Simulation summary

compound	space group	system	method	remark	result	experiment
TaSe2	P63/mmc	(0001)-plane biaxial strain: +1.5%, cell clamped out of plane	PBE+D3(BJ)	-	mean density of states in a window of roughly ±0.2 eV centred on E_F 0.824 states/eV per atom	-
L10 NiFe	P4/mmm	-	PET-OMat-S (machine-learned potential)	-	V/N 11.2 Å³ per atom	volume = 11.49 Å³/atom (diffraction)
ordered MoS0.5Te1.5	P3m1	P3m1 atomic arrangement with 18% mixed pairs	rev-vdW-DF2	-	theoretical density 7.155 g/cm^3; ⟨d_NN⟩ 2.634 angstrom; lattice constant a 3.449 angstrom; c-axis lattice parameter 27.34 angstrom	-
beta-FeP4	C2/c	-4.5% biaxial strain in the (001) plane	PET-OMat-S (machine-learned potential)	-	V/N 13.5 Å³ per atom	unstrained FeP4 (C2/c): volume = 14.55 Å³/atom (diffraction)
GeIn2S2Te2	I-4m2	-	GGA-PBE	doubtful: it includes the strain energy of another functional's geometry	heat of formation -0.17 eV/atom	-
TiMoSe4	Pmma	pressure: 3 GPa	LDA (VWN)	-	mean density of states in a window of roughly ±0.4 eV centred on E_F 0.617 states/eV per atom	-
Ge5Sn	I-4m2	-	GGA-PBEsol	-	V/N 24.8 Å³ per atom	-
bcc Fe	-	-	LDA	-	total magnetic moment per atom 2.07 μ_B/atom	saturation moment per atom = 2.2 μB (bcc)
TaNbC2	P4/mmm	-	r²SCAN	-	bulk modulus B_0 326 GPa	-
chalcopyrite CuInSe2	-	-	r²SCAN	-	V/N 24.6 Å³ per atom	volume = 24.24 Å³/atom (diffraction)
Pb2TiSnO6	P4mm	-1% uniaxial strain along [110]	LDA	doubtful: it relaxed to a cell whose proportions differ from the given one's by over 8%	V/N 12.8 Å³ per atom	-
ScB7N8	Cm	-	PET-MAD-S 1.6+D3(BJ) (machine-learned potential)	without LO-TO splitting	maximum zone-center phonon frequency (no LO-TO splitting) 1531 cm⁻¹	-
wurtzite CdS	-	+1.2% axial strain in the [0001] direction	PBE+D3	-	strain energy E_s 0.622 meV per atom; uniaxial normal stress (compression negative) 0.778 GPa	-
ordered Zr0.5Ti0.5SnTe4	P2/m	-0.8% isotropic strain within the (100) plane	PBE+D3(BJ)	-	V/N 29.0 Å³ per atom	-
Pb2ZnF6	I4/mmm	-	rVV10	-	V/N 14.2 Å³ per atom	-
SiZrO4	P-4m2	-	GGA-PBE	-	theoretical density 4.800 g/cm^3; ⟨d_NN⟩ 1.884 angstrom; lattice constant a 3.333 angstrom; c-axis lattice parameter 5.710 angstrom; mean Si-site bond distance (CN = 4) 1.813 angstrom	SiZrO4 (zircon, I41/amd): density = 4.7 g/cm³ (298 K)